InAl3P3As (space group P3m1); MACE-MPA-0 (machine-learned potential); cell volume per atom 22.8 Å³ per atom
layered perovskite strontium pyroniobate (space group Cmc21); PBEsol; cell volume per atom 13.7 Å³ per atom [experiment: volume 13.58 Å³/atom (diffraction)]
CaGeTe2 (space group Fd-3m); DD-PBE0; calculated bandgap energy 2.07 eV
AgCuIn2Te4 (space group I-42m); AM05; calculated bandgap energy 0.00 eV